{"formula": "Cd2SnS3", "sg": "P-3m1", "xc": "optPBE-vdW", "mean atomic volume [A^3/atom]": 22.5}
{"formula": "CrCsTe2", "sg": "R3m", "case": "(0001) in-plane biaxial strain of +1%, no out-of-plane cell relaxation", "xc": "PBEsol", "maximum local spin moment [μ_B]": 3.100, "magnetocrystalline anisotropy energy (positive for an easy axis) [meV/atom]": 0.047, "MAE density (easy axis if positive) [MJ/m³]": 0.239, "orbital magnetic moment of the most magnetic element [μ_B]": 0.034, "strain-induced change in total energy [meV/atom]": 1.519, "mean in-plane normal stress in the tension-positive convention [GPa]": 0.815}
{"formula": "ordered Sn0.5Ge0.5Se", "sg": "Fd-3m", "xc": "PBEsol", "E_form [eV per atom]": -0.34}
{"formula": "Ga3Al4P6N", "sg": "R3m", "xc": "PBEsol", "E_form [eV per atom]": -0.41}
{"formula": "Y2TeO6", "sg": "I-42m", "xc": "r²SCAN", "remark": "doubtful: two programs disagree under PBEsol", "harmonic mean of the directional hole effective masses [m_e]": 1.731}
{"formula": "Ge2H8NO2P", "sg": "P21/c", "xc": "r²SCAN+D3(BJ)", "conduction-band effective mass [m_e]": 1.19}
{"formula": "CrHf4N5", "sg": "R-3m", "xc": "r²SCAN", "E_form [eV per atom]": -1.74}
{"formula": "In5PSb4", "sg": "R3m", "xc": "PBEsol", "E_form [eV per atom]": -0.07}
{"formula": "La4AsP2Se", "sg": "P2/m", "xc": "PBEsol", "mean atomic volume [A^3/atom]": 27.3}
{"formula": "Mo2C", "sg": "Pnma", "case": "keeping the Nb2C lattice", "xc": "GAM", "DOS within ~0.4 eV of E_F [states/eV per atom]": 0.700}
{"formula": "LiHTe", "sg": "Pmc21", "case": "(100) in-plane biaxial strain of +2.25%, no out-of-plane cell relaxation", "xc": "LAK", "harmonic mean of the directional hole effective masses [m_e]": 0.645}
{"formula": "Ru3Mo2", "sg": "P3m1", "case": "external pressure of 12 GPa", "xc": "PBEsol", "DOS within ~0.2 eV of E_F [states/eV per atom]": 0.863}
{"formula": "Pt6HfCr", "sg": "P4/mmm", "xc": "PET-OMat-S (machine-learned potential)", "E_form [eV per atom]": -0.67}
{"formula": "NaCl-type SnAs", "xc": "PBEsol", "DOS within ~0.2 eV of E_F [states/eV per atom]": 0.313, "mean Fermi speed [10⁵ m/s]": 15.09}
{"formula": "Zn2CoY3", "sg": "P4/mmm", "xc": "AM05", "calculated band gap E_g [eV]": 0.00}
{"formula": "Ga4Mn", "sg": "Im-3m", "case": "(110) in-plane biaxial strain of +2%, no out-of-plane cell relaxation", "xc": "LDA", "remark": "not the ground state", "strain-induced change in total energy [meV/atom]": 10.73, "mean in-plane normal stress in the tension-positive convention [GPa]": 5.068}
{"formula": "antiperovskite Ba3SnO", "sg": "Pm-3m", "case": "-1.5% biaxial strain in the (001) plane", "xc": "BLYP", "mean atomic volume [A^3/atom]": 34.1, "measured": "unstrained Ba3SnO (Pm-3m): volume 32.34 Å³/atom (diffraction)"}
{"formula": "LiNi5P", "sg": "P4/mmm", "case": "ε_[110] = +3%, uniaxial", "xc": "r²SCAN", "a-axis length [angstrom]": 3.592, "lattice parameter c [angstrom]": 6.066, "crystallographic density D_x [g/cm^3]": 7.035, "mean nearest-neighbour distance [angstrom]": 2.295, "min. Ni–1NN distance [angstrom]": 2.214, "distance from nickel to the furthest atom in its first coordination sphere [angstrom]": 2.575}
{"formula": "BeCd5S2Te4", "sg": "P3m1", "xc": "PET-OMat-S (machine-learned potential)", "lowest ω_opt(Γ) (< 0 if imaginary) [cm^-1]": 16.66}
{"formula": "Pt5PdB2", "sg": "Immm", "case": "keeping the PdNi5B2 lattice", "xc": "HSE06", "DOS within ~0.2 eV of E_F [states/eV per atom]": 0.294}
{"formula": "PtReS2Se2", "sg": "Cm", "xc": "optB88-vdW", "remark": "doubtful: it includes the strain energy of another functional's geometry", "E_form [eV per atom]": -0.22}
{"formula": "Zn3Mg3S2Se4", "sg": "P3m1", "case": "external pressure of 4 GPa", "xc": "HSE06", "a-axis length [angstrom]": 3.972, "lattice parameter c [angstrom]": 19.41, "crystallographic density D_x [g/cm^3]": 4.064, "mean nearest-neighbour distance [angstrom]": 2.404, "min. S–1NN distance [angstrom]": 2.312, "distance from sulfur to the furthest atom in its first coordination sphere [angstrom]": 2.408}
{"formula": "L12 PtFe3", "sg": "Pm-3m", "xc": "PBEsol", "E_form [eV per atom]": -0.04}
{"formula": "ordered In0.5Sc0.5N", "sg": "P-3m1", "xc": "PET-OMat-S (machine-learned potential)", "remark": "without LO-TO splitting", "highest optical phonon frequency at Γ [cm^-1]": 542}